Calculations on monoclinic Hf1 O6 Pt1 Sr2 in C2/m ((001) biaxial strain, ε = +3%) with SevenNet-l3i5 (machine-learned potential) yield a cell volume per atom of 13.7 Å3/atom.

When Pd3 Zr1 (P63/mmc) is measured, the volume is 15.74 Å³/atom (diffraction). Calculations on tetragonal Pd3 Zr1 in I4/mmm with HSE06 hybrid DFT yield a cell volume per atom of 16.0 Å3/atom.